Computed values

CHfNTi (Pm) was studied in DFT (r2SCAN), where its lattice parameter a equals 6.310 Å, its unit-cell edge length b equals 4.419 Å, its c equals 7.042 Å, its volumetric mass density equals 9.523 g/cm^3, its average nearest-neighbor distance ⟨dNN⟩ equals 2.185 Å and its interaxial angle β in the conventional cell equals 116.3 degrees.
Cs2SiP2 (Ibam) (-0.5% uniaxial strain along [010]) was studied in DFT-PBEsol, where its lattice parameter a equals 7.396 Å, its unit-cell edge length b equals 14.00 Å, its c equals 6.144 Å, its volumetric mass density equals 3.715 g/cm^3, its average nearest-neighbor distance ⟨dNN⟩ equals 2.746 Å and its shortest Si nearest-neighbour distance equals 2.280 Å. As measured, Cs2SiP2 (Ibam) has a = 14.127, b = 7.462, c = 6.196 Å (published cell from J. Less-Common Met. 175, on the paper's own axes).
Within DFT-PBEsol, Ge2InNa5 (P2_1/m) is found to have a lattice parameter a of 5.758 Å, a unit-cell edge length b of 9.297 Å, a c of 8.291 Å, a volumetric mass density of 2.825 g/cm^3, an average nearest-neighbor distance ⟨dNN⟩ of 2.866 Å and an interaxial angle β in the conventional cell of 96.52 degrees.
AsGaInP (R3m) was studied in DFT (r2SCAN), where its lattice parameter a equals 4.092 Å, its c equals 20.06 Å, its volumetric mass density equals 4.973 g/cm^3 and its average nearest-neighbor distance ⟨dNN⟩ equals 2.433 Å.
Li2MgO4Zr (I-4m2) (+1.6% uniaxial strain along [001]) was studied in DFT (r2SCAN), where its lattice parameter a equals 4.198 Å, its c equals 9.098 Å, its volumetric mass density equals 4.007 g/cm^3, its average nearest-neighbor distance ⟨dNN⟩ equals 2.095 Å, its shortest Li nearest-neighbour distance equals 2.103 Å and its d_max from Li to its first coordination shell equals 2.413 Å.
Within DFT-PBEsol, HfMo2W2Zr (Imm2) (+1.5% biaxial strain in the (001) plane) is found to have a lattice parameter a of 5.384 Å, a unit-cell edge length b of 5.434 Å, a c of 7.413 Å, a volumetric mass density of 12.70 g/cm^3, an average nearest-neighbor distance ⟨dNN⟩ of 2.804 Å and a shortest Zr nearest-neighbour distance of 3.088 Å.
Within DFT-PBEsol, SnGe9Si2 (P3m1) (-1.2% biaxial strain in the (0001) plane) is found to have a lattice parameter a of 3.972 Å, a c of 20.05 Å, a volumetric mass density of 5.021 g/cm^3, an average nearest-neighbor distance ⟨dNN⟩ of 2.440 Å, a shortest Ge nearest-neighbour distance of 2.416 Å and a d_max from Ge to its first coordination shell of 2.637 Å.
Within DFT-PBE, BiHgO2 (P4mm) is found to have a lattice parameter a of 4.006 Å, a c of 4.946 Å, a volumetric mass density of 9.237 g/cm^3, an average nearest-neighbor distance ⟨dNN⟩ of 2.296 Å, a shortest Hg nearest-neighbour distance of 2.442 Å and a d_max from Hg to its first coordination shell of 2.442 Å.
Within DFT (r2SCAN), N4Nb2TaTi (P3m1) is found to have a lattice parameter a of 2.939 Å, a c of 11.32 Å, a volumetric mass density of 9.227 g/cm^3 and an average nearest-neighbor distance ⟨dNN⟩ of 2.202 Å.
Within PBE+D3(BJ), H4O3Sr (Pmc2_1) (+0.8% biaxial strain in the (100) plane) is found to have a lattice parameter a of 3.657 Å, a unit-cell edge length b of 6.180 Å, a c of 6.682 Å, a volumetric mass density of 3.071 g/cm^3, an average nearest-neighbor distance ⟨dNN⟩ of 1.196 Å and a shortest H nearest-neighbour distance of 0.975 Å.
Within DFT-PBEsol, Al2As7Ga6P (P3m1) is found to have a lattice parameter a of 3.977 Å, a c of 26.19 Å, a volumetric mass density of 4.757 g/cm^3 and an average nearest-neighbor distance ⟨dNN⟩ of 2.434 Å.
Within DFT-PBEsol, FeMo (Cmme) (-1% uniaxial strain along [100]) is found to have a lattice parameter a of 3.072 Å, a unit-cell edge length b of 4.184 Å, a c of 8.240 Å, a volumetric mass density of 9.520 g/cm^3, an average nearest-neighbor distance ⟨dNN⟩ of 2.484 Å and a shortest Mo nearest-neighbour distance of 2.563 Å. Experiment gives unstrained FeMo (P42/mnm) a density of 9 g/cm³.